{"formula": "VMoTaO6", "sg": "P-421m, tetragonal", "xc": "HSE12", "remark": "doubtful", "calculated energy gap [eV]": 0.50}
{"formula": "elpasolite Cs2NaFeCl6", "xc": "HSE06 hybrid DFT", "calculated maximum gap around the Fermi energy [eV]": 3.089, "calculated energy gap between occupied and unoccupied states [eV]": 3.089, "largest on-site spin moment [Bohr magnetons]": 4.197, "measured": "band gap 2.07 eV, ordered moment 3.4 μB (for Fe, 1.5 K, neutron powder diffraction)"}
{"formula": "V3Pd5", "sg": "Cmmm, orthorhombic", "case": "neutral missing Pd atom (site 3 of 3), 32-atom cell", "xc": "r2SCAN meta-GGA", "spin polarisation of the electronic states near the Fermi level [%]": 31.19, "largest on-site spin moment [Bohr magnetons]": 1.764}
{"formula": "MgZrGa2", "sg": "P4/mmm, tetragonal", "case": "neutral missing Ga atom, 32-atom cell, from the pure elements", "xc": "MS0", "remark": "doubtful: it includes the strain energy of another functional's geometry", "ΔE_f [eV]": 1.65}
{"formula": "GaBP2", "sg": "P3m1, trigonal", "case": "Si-for-B substitution (site 2 of 2), 1 in 8", "xc": "vdW-DF-cx", "remark": "doubtful: it includes the strain energy of another functional's geometry", "energy of substitution [eV]": 0.36}
{"formula": "MgInVCl6", "sg": "P312, trigonal", "case": "(11-20) slab, 6.3 Å film", "xc": "optB88-vdW", "E_vac − E_CBM [eV]": 5.26}
{"formula": "Ag3Cu2", "sg": "I4/mmm, tetragonal", "case": "(110) slab, 5.9 Å film", "xc": "r2SCAN meta-GGA", "average distance from each atom to its closest neighbor [Å]": 2.581, "slab thickness d between the centres of the outermost atoms [Å]": 4.119, "shortest interatomic contact [Å]": 2.382}
{"formula": "Sr3SeTe2", "sg": "C2/m, monoclinic", "case": "P-for-Se substitution, 1 in 5", "xc": "SevenNet-l3i5 (machine-learned potential)", "energy of substitution [eV]": 2.07}